Calculated properties

Formula; Space group; System; Method; Remark; Result; measured
WTiGe2Si2; C2, No. 5; -; SevenNet-l3i5 (machine-learned potential); -; ΔE_f -0.33 eV atom⁻¹; -
clinopyroxene magnesium metagermanate; -; P = 6 GPa; HSE06@PBE; -; computed bandgap 4.34 eV; MgGeO3 (Pbca) at ambient pressure: optical gap 5.68 eV (polycrystal, 295 K, diffuse reflectance)
IrTaO4; Pmmm, No. 47; -; SCAN; doubtful: it includes the strain energy of another functional's geometry; ΔE_f -1.93 eV atom⁻¹; -
CdCsClI2; Pmmm, No. 47; +1% equibiaxial strain in (010), other strain components zero; DFT-PBE; -; "ΔE vs. the undeformed cell 0.709 meV atom⁻¹; half-trace of the in-plane stress tensor (compression negative) 0.370 GPa"; -
CdPTe3; C2/m, No. 12; +3.6% (001) biaxial strain; DFT-HSE06; -; computed bandgap 1.02 eV; -
Al8P3As5; P2, No. 3; -; DFT-PBEsol; -; volume 22.0 A^3/atom; -
Ni4FeMn3; P4/mmm, No. 123; -; DFT-PBEsol; -; net magnetization 2.03 μ_B/atom; -
K2AuScCl6; Fm-3m; -; PET-OMat-S (machine-learned potential); -; volume 28.4 A^3/atom; -
cubic strontium stannate; Pm-3m, No. 221; -; vdW-DF-C09; -; computed bandgap 0.76 eV; SrSnO3 (Pnma): optical gap 3.88 eV (298 K, direct allowed transition, undoped, UV-visible absorption)
A15 AlV3; -; FM; DFT-PBE; -; "electronic density of states near the Fermi level (within about 0.2 eV) 1.804 states/eV per atom; spin polarisation in the vicinity of the Fermi level -0.48 %; max. atomic spin moment m_s 0.229 μ_B"; -
strontium magnesium fluoride (SrMgF4); P4/nmm, No. 129; -; DFT-PBEsol; -; electron effective mass m* 0.52 mₑ; -
Bi4Se3Te3; P2/m, No. 10; -; rev-vdW-DF2; doubtful: the gap is so narrow that the bands may be inverted; electron effective mass m* 0.09 mₑ; -
Zn4Se3Te; Pmm2, No. 25; -; DFT-PBEsol; -; computed direct band gap 0.908 eV; -
Ti2InC; P63/mmc; at 12 GPa; DFT-PBEsol; -; volume 13.6 A^3/atom; -
In2Al3NAs4; R3m; -; DFT-r2SCAN; doubtful: it includes the strain energy of another functional's geometry; ΔE_f -0.38 eV atom⁻¹; -
SnPbSTe; Pmm2, No. 25; -; PET-OMAD-S (machine-learned potential); -; lowest zone-center optical phonon frequency (negative if imaginary) -119.6 1/cm; -
ZnCd3S4; Cm, No. 8; -; Stillinger-Weber (force field); -; volume 23.5 A^3/atom; -
Cs6Se2ICl; P-6m2, No. 187; -; DFT-r2SCAN; -; volume 55.8 A^3/atom; -
Sc2InN3; P-3m1, No. 164; +1.6% (0001) biaxial strain; DFT-PBE; -; volume 12.2 A^3/atom; -
In2B2SbP3; Fmm2, No. 42; -; DFT-PBE; -; computed bandgap 0.00 eV; -
GaRbCs2F6; Fm-3m, No. 225; -; PET-OMAD-S (machine-learned potential); -; "VRH shear modulus G 15.48 GPa; Hill-averaged Young's modulus 40.79 GPa; elastic stiffness coefficient c11 75.86 GPa; elastic stiffness coefficient c12 17.91 GPa; elastic stiffness coefficient c44 9.90 GPa; isotropic Poisson ratio (VRH) 0.317"; -
Al3PAs2; P3m1, No. 156; -; DFT-PBE; -; "lowest zone-center optical phonon frequency (negative if imaginary) 68.39 1/cm; average electronic part of the relative permittivity 9.035; direction-averaged n(0) 3.006; extraordinary minus ordinary refractive index -0.003"; -
Hf4ZrN5; I4/mmm, No. 139; -; PET-OMat-S (machine-learned potential); -; "VRH shear modulus G 133.9 GPa; Hill-averaged Young's modulus 341.2 GPa; elastic stiffness coefficient c11 420.6 GPa; elastic stiffness coefficient c12 213.3 GPa; elastic stiffness coefficient c13 121.6 GPa; elastic stiffness coefficient c33 512.7 GPa"; -
CuAl5Ir; P-6m2, No. 187; +4.5% (0001) biaxial strain; PET-OMAD-S (machine-learned potential); -; volume 15.5 A^3/atom; -
Na6SbBi; P-6m2, No. 187; -; DFT-r2SCAN; -; "elastic stiffness coefficient c13 3.99 GPa; elastic stiffness coefficient c33 48.10 GPa; elastic stiffness coefficient c44 8.85 GPa; isotropic Poisson ratio (VRH) 0.229; longitudinal sound velocity v_l (polycrystalline) 3.403 km s⁻¹; transverse acoustic velocity v_T in polycrystalline form 2.017 km s⁻¹"; -
PbSO3; P21/m; -; DFT (LDA); doubtful: it includes the strain energy of another functional's geometry; ΔE_f -1.63 eV atom⁻¹; PbSO3 (phase not stated): formation enthalpy -669.9 kJ/mol (298 K)
Zr3GeSn2; Cm, No. 8; -; DFT-r2SCAN; -; ΔE_f -0.50 eV atom⁻¹; -
Ga2In3N5; Cm, No. 8; -0.75% [010] uniaxial strain; DFT-PBEsol; -; "a-axis length 11.27 Å; b 3.348 Å; lattice constant c 8.311 Å; density 6.726 g/cm3; mean NN distance 2.006 Å; d_min(In–first shell) 2.131 Å"; -
AlGaInAs3; Imm2, No. 44; +1.5% (100) biaxial strain; DFT-PBE; -; "maximum distance from In to its first-shell neighbors 2.667 Å; lattice strain perpendicular to the (100) planes -0.844 %"; -
SnWTe8; P422; -; PET-OMat-S (machine-learned potential); -; volume 34.5 A^3/atom; -
InGaN2; P-4m2, No. 115; -; PET-OMAD-S (machine-learned potential); -; volume 13.3 A^3/atom; -
WMoO5; Amm2; +3.6% biaxial strain in the (001) plane; revTPSS; -; electronic density of states near the Fermi level (within about 0.2 eV) 0.477 states/eV per atom; -